{"compound": "B2 PdAl", "space_group": "Pm-3m, no. 221", "measured": "a = 3.036 Å (CsCl type, high-temperature form)", "method": "PBEsol", "cell parameter a [angstrom]": 3.042}
{"compound": "α-beryllium dihydride", "space_group": "Ibam, no. 72", "measured": "volume 8.09 Å³/atom (diffraction)", "method": "LDA", "average volume per atom [Å^3/atom]": 7.0}
{"compound": "C16 Zr2Ni", "space_group": "I4/mcm, no. 140", "measured": "volume 18.47 Å³/atom (diffraction)", "method": "r2SCANh", "average volume per atom [Å^3/atom]": 18.3}
{"compound": "spinel Sn3N4", "space_group": "Fd-3m", "method": "PBEsol", "formation enthalpy [eV per atom]": 0.09}
{"compound": "hexagonal iron(III) selenite (Fe2(SeO3)3)", "space_group": "P63/m, no. 176", "measured": "volume 14.04 Å³/atom (293 K, diffraction)", "method": "PBE0", "average volume per atom [Å^3/atom]": 14.7}
{"compound": "chromite (FeCr2O4)", "measured": "formation enthalpy -1445.5 kJ/mol, or -2.1402 eV/atom (chromite, 298.15 K)", "method": "PBE0", "formation enthalpy [eV per atom]": -2.20}
{"compound": "β-trigermanium tetranitride", "method": "r2SCAN0", "calculated band gap [eV]": 4.99}
{"compound": "cubic trisilver phosphate (Ag3PO4)", "space_group": "P-43n, no. 218", "measured": "a = 6 Å (cubic, H2_1 type)", "method": "LDA", "cell parameter a [angstrom]": 5.884}
{"compound": "orthorhombic molybdenum hemicarbide", "measured": "formation enthalpy -52.3 kJ/mol (orthorhombic, 298 K)", "method": "r2SCANh", "formation enthalpy [eV per atom]": -0.12}
{"compound": "spinel zinc iron oxide", "measured": "C44 75.9 GPa (single crystal, 0 K, ultrasound velocity)", "method": "r2SCAN+D3", "elastic stiffness coefficient c33 [GPa]": 251, "elastic stiffness coefficient c44 [GPa]": 90.3, "elastic stiffness coefficient c66 [GPa]": 90.3}
{"compound": "hexagonal pentatitanium trisilicide (Ti5Si3)", "space_group": "P63/mcm, no. 193", "method": "MS2", "spin moment at the Ti site [μ_B]": 0.00}
{"compound": "2-manganese tetraphosphide", "measured": "MnP4 (monoclinic 8-layer (8L), C2/c): band gap 0.28 eV (single crystal, thermal gap, twice the resistivity activation energy, resistivity vs temperature)", "method": "HSEsol", "calculated smallest valence-to-conduction band separation at the same k-point [eV]": 1.71}
{"compound": "olivine lithium iron(II) phosphate", "measured": "formation enthalpy -1616 kJ/mol, or -2.393 eV/atom (high-temperature drop calorimetry)", "method": "BEEF-vdW", "formation enthalpy [eV per atom]": -1.98}
{"compound": "orthorhombic PbVO2(SeO3)F", "space_group": "Pbca, no. 61", "measured": "volume 14.46 Å³/atom (293 K, diffraction)", "method": "HSEsol", "average volume per atom [Å^3/atom]": 14.1}
{"compound": "tetragonal perovskite barium metatitanate", "measured": "volume 12.86 Å³/atom (diffraction)", "method": "PBE0", "average volume per atom [Å^3/atom]": 12.9}
{"compound": "Ag5IO6", "space_group": "R-3c", "measured": "a = 5.937, c = 32.147 Å (diffraction)", "method": "PBE0", "cell parameter a [angstrom]": 5.964, "lattice constant c [angstrom]": 32.429}
{"compound": "beryllonite (sodium beryllium phosphate)", "measured": "refractive index 1.558 (beryllonite, at 589 nm, single listed index), size of the birefringence 0.009 (beryllonite, single crystal, at 589 nm)", "method": "r2SCAN+D3", "remark": "of the electrons alone, at long wavelengths", "refractive index n": 1.56, "double refraction": 0.0104}
{"compound": "fcc calcium metal", "space_group": "Fm-3m, no. 225", "measured": "C44 14 GPa (single crystal)", "method": "r2SCAN", "elastic stiffness coefficient c33 [GPa]": 22.5, "elastic stiffness coefficient c44 [GPa]": 16.3, "elastic stiffness coefficient c66 [GPa]": 16.3}
{"compound": "Li2GeO3", "space_group": "Cmc21", "method": "revPBE", "frequency of the highest optical mode at Γ with LO–TO splitting [cm⁻¹]": 839}
{"compound": "yttrium monoaluminate perovskite", "measured": "static permittivity 16 (300 K, at 10 GHz)", "method": "B3LYP", "static k value": 17.6}
{"compound": "sulvanite copper niobium sulfide", "space_group": "P-43m, no. 215", "measured": "volume 20.80 Å³/atom (294 K, diffraction)", "method": "revPBE", "average volume per atom [Å^3/atom]": 22.1}
{"compound": "tetragonal BaCuSeF", "space_group": "P4/nmm, no. 129", "method": "revPBE+D3", "formation enthalpy [eV per atom]": -2.00}
{"compound": "body-centered cubic columbium", "method": "LAK", "total magnetic moment per atom [Bohr magnetons per atom]": 0.00}
{"compound": "orthorhombic LaNi", "space_group": "Cmcm, no. 63", "measured": "a = 3.907, b = 10.81, c = 4.396 Å (on the paper's own axes)", "method": "PBE0", "cell parameter a [angstrom]": 3.796, "b lattice parameter [angstrom]": 11.016, "lattice constant c [angstrom]": 4.391}
{"compound": "huanzalaite (magnesium wolframate)", "measured": "refractive index 2.0478 (at 633 nm, middle principal value, prism coupler)", "method": "revPBE", "remark": "of the electrons alone, at long wavelengths", "refractive index n": 2.07, "double refraction": 0.227}
{"compound": "γ-trisilicon tetranitride", "space_group": "Fd-3m, no. 227", "measured": "Si3N4 (P63/m): volume 10.40 Å³/atom (295 K, diffraction)", "method": "r2SCAN+D4", "average volume per atom [Å^3/atom]": 8.2}
{"compound": "Ba2GaSe4", "space_group": "P21/c", "method": "PBEsol", "formation enthalpy [eV per atom]": -1.45}
{"compound": "orthorhombic LuFeO3", "space_group": "Pnma, no. 62", "measured": "a = 5.215, b = 5.554, c = 7.564 Å (orthorhombic perovskite, Pbnm setting, powder XRD, on the paper's own axes)", "method": "vdW-DF2", "cell parameter a [angstrom]": 5.692, "b lattice parameter [angstrom]": 7.780, "lattice constant c [angstrom]": 5.311}
{"compound": "zinc aluminate spinel", "space_group": "Fd-3m, no. 227", "measured": "bulk modulus 204 GPa (spinel, powder, 298 K, isothermal, 3rd-order Birch-Murnaghan fit, K' free, high-pressure X-ray diffraction)", "method": "r2SCAN0", "bulk elastic modulus [GPa]": 227}
{"compound": "cubic RbBi2", "space_group": "Fd-3m, no. 227", "method": "BEEF-vdW", "formation enthalpy [eV per atom]": -0.33}
{"compound": "orthorhombic BaTm2ZnO5", "space_group": "Pnma, no. 62", "method": "PBE", "electronic part of the relative permittivity (εel)": 4.50}
{"compound": "xenotime yttrium(III) phosphate", "space_group": "I41/amd, no. 141", "system": "geometry optimized with r2SCAN", "measured": "optical gap 8.55 eV (powder, 7 K, exciton peak in VUV luminescence excitation spectrum)", "method": "r2SCANh", "calculated band gap [eV]": 7.56}